When HfZrSe4 (P-4m2) is calculated with DFT-PBE (remark: without LO-TO splitting), the highest phonon wavenumber at q = 0 (without LO–TO splitting) is 225 cm^-1.
We ran GFN1-xTB (tight binding) on Si2GeSn (P3m1) (+1.5% uniaxial strain along [0001]) and found that its strain energy is 2.026 meV/atom and its applied uniaxial stress (σ > 0 for tension) is 1.675 GPa.
When anti-NiAs-type NbN is calculated with DFT-PBE, the softest optical mode frequency at q = 0 (negative if unstable) is 169.7 cm^-1.
When YTaO4 (C2/m) (-2% uniaxial strain along [100]) is calculated with DFT-PBE, the strain energy is 3.366 meV/atom and the applied uniaxial stress (σ > 0 for tension) is -3.331 GPa.
When Fe2CuPtB4 (Pm) is calculated with MACE-MPA-0 (machine-learned potential), the enthalpy of formation is -0.07 eV/atom.
When ordered Cd0.2Zn0.8Te (I-4m2) (at 6 GPa) is calculated with PET-OMat-S (machine-learned potential), the V/N is 27.5 Å³/atom.
We ran DFT-PBEsol on PbGeH8 (Amm2) and found that its DOS near E_F (about ±0.2 eV) is 0.151 states/eV per atom.
We ran DFT (LDA) on Ti2PtNiSi4 (Pm) (+1% (001) biaxial strain) and found that its a is 5.356 Å, its b lattice parameter is 3.655 Å, its c-axis lattice parameter is 5.845 Å, its density ρ is 6.702 g/cc, its average distance from each atom to its closest neighbor is 2.381 Å and its distance from nickel to the closest atom in its first coordination shell is 2.265 Å.
We ran revTPSS on AlMoN2 (P-3m1) (in the VMoN2 lattice) and found that its DOS near E_F (about ±0.2 eV) is 0.280 states/eV per atom and its mean magnitude of the group velocity on the Fermi surface is 5.942 10⁵ m/s.
When hessite (Ag2Te) (-0.75% (001) biaxial strain) is calculated with DFT-PBEsol, the DOS near E_F (about ±0.4 eV) is 0.140 states/eV per atom, the strain energy is 0.652 meV/atom and the average in-plane stress (tensile positive) is -0.643 GPa.
When WReO6 (Cmmm) is calculated with PET-OMAD-S (machine-learned potential) (remark: without LO-TO splitting), the highest phonon wavenumber at q = 0 (without LO–TO splitting) is 986 cm^-1.
We ran DFT-r2SCAN on TiNb2TaC4 (P2/m) (+4.5% uniaxial strain along [100], other dimensions held) and found that its DOS near E_F (about ±0.2 eV) is 0.346 states/eV per atom, its strain energy is 36.62 meV/atom and its applied uniaxial stress (σ > 0 for tension) is 22.92 GPa.
We ran PET-OMat-S (machine-learned potential) on ordered In0.2Ga0.8Sb (R3m) (-2% (0001) biaxial strain) and found that its strain energy is 7.558 meV/atom and its average in-plane stress (tensile positive) is -2.008 GPa.
We ran DFT-r2SCAN on Pt2Ni2SiGe3 (Pm) (+1.5% biaxial strain in the (010) plane) and found that its DOS near E_F (about ±0.2 eV) is 0.299 states/eV per atom, its strain energy is 4.064 meV/atom and its average in-plane stress (tensile positive) is 2.994 GPa.
We ran DFT-PBEsol on a sheet of ordered AlSe0.5S0.5 (in-plane ε_xx = ε_yy = +3%) and found that its average distance from each atom to its closest neighbor is 2.377 Å, its vertical height h between the lowest and highest atoms is 4.908 Å, its distance from selenium to the closest atom in its first coordination shell is 2.464 Å and its largest Se–ligand distance in the first coordination shell is 2.477 Å.
We ran LAK on moschelite (HgI) (uniaxial strain ∥ [100]: +1.5%) and found that its electron band mass is 0.21 m_0.
When a sheet of CuO (in the SnO lattice) is calculated with DFT (LDA), the work function φ is 5.14 eV.
When HfCoVSi2 (I-4m2) is calculated with DFT-PBEsol, the net magnetization is 0.35 μB per atom.
When matlockite (PbFCl) (P4/nmm) (+3% biaxial strain in the (001) plane) is calculated with RPBE, the harmonic mean of the directional hole effective masses is 1.499 m_0.
We ran DFT-PBE on hexagonal MnTe and found that its enthalpy of formation is -0.17 eV/atom. As measured, MnTe (P63/mmc) has a formation enthalpy of -111.3 kJ/mol, or -0.5768 eV/atom (powder, 298 K, calorimetry).
When ordered In0.5Ga0.5 (Aem2) (uniaxial [001] strain of +2.4%, laterally clamped) is calculated with DFT (LDA), the calculated electronic band gap is 0.00 eV.
When VP2O7 (P21) (+2.4% (100) biaxial strain) is calculated with PBEsol+U, the net magnetization is 0.10 μB per atom.
We ran DFT-PBE on YNbO2Se2 (P-4m2) and found that its V/N is 19.2 Å³/atom.
We ran DFT (LDA) on IrNi3Si4 (Pm) and found that its enthalpy of formation is -0.65 eV/atom.